Computed values

Within MS-PBEl, CdCu2S2SiTe2 in C2 is found to have a calculated band gap of 0.87 eV.
Within rVV10, Hf4NbS8Te2 in P3m1 (uniaxial ε_[11-20] = +2%, ε⊥ = 0) is found to have a calculated band gap of 0.00 eV.
Within HSEsol, VW3Se8 in Pmm2 (-1.5% biaxial strain in the (010) plane) is found to have a calculated band gap of 0.00 eV.
hexagonal SnTi3 ([0001] axis strained uniaxially by +0.75%) was studied in r2SCAN, where its calculated band gap equals 0.00 eV.
ordered In0.6Al0.4P in C2/m was studied in GAM, where its calculated band gap equals 0.00 eV. In experiments on In0.6Al0.4P (alloy, P63mc), the band gap is 2.23 eV (nanostructure, 300 K, photoluminescence).
Within PBEsol, TiTa4Fe5 in P4/mmm (+2.4% biaxial strain in the (001) plane, other dimensions held) is found to have a calculated band gap of 0.00 eV.
Cu4NiS7Si2 in C2 (pressure: 1.5 GPa) was studied in PBEsol, where its calculated band gap equals 0.00 eV.
Cd7Se4SnTe4 in Pm (lattice parameters set to SnGe7Se4Te4 values) was studied in HSE06, where its calculated band gap equals 0.00 eV.
Within LDA, Al4In2P3Sb3 in P-4m2 (lattice parameters set to Ga2Al4P3Sb3 values) is found to have a calculated band gap of 0.41 eV.
Cd3SeTe4Zn2 in Cm was studied in HSE06, where its calculated band gap equals 1.64 eV.
C10H6S2 in P-1 (pressure: 1 GPa) was studied in M05-2X, where its calculated band gap equals 5.58 eV.
Within HSE06, SrZrO3 in Pnma (+2% biaxial strain in the (100) plane) is found to have a calculated band gap of 5.12 eV.
CoIrRu in P3m1 (pressure: 8 GPa) was studied in PBEsol+DMFT, where its calculated band gap equals 0.00 eV.
Within SOGGA, Hf4Ti2SiGe3 in Amm2 (+2.4% uniaxial strain along [100], other dimensions held) is found to have a calculated band gap of 0.00 eV.
Within LDA, NbS5Ta in P4/nmm is found to have a calculated band gap of 0.00 eV.
Within HSE06, AlO2SY in P4mm is found to have a calculated band gap of 4.68 eV.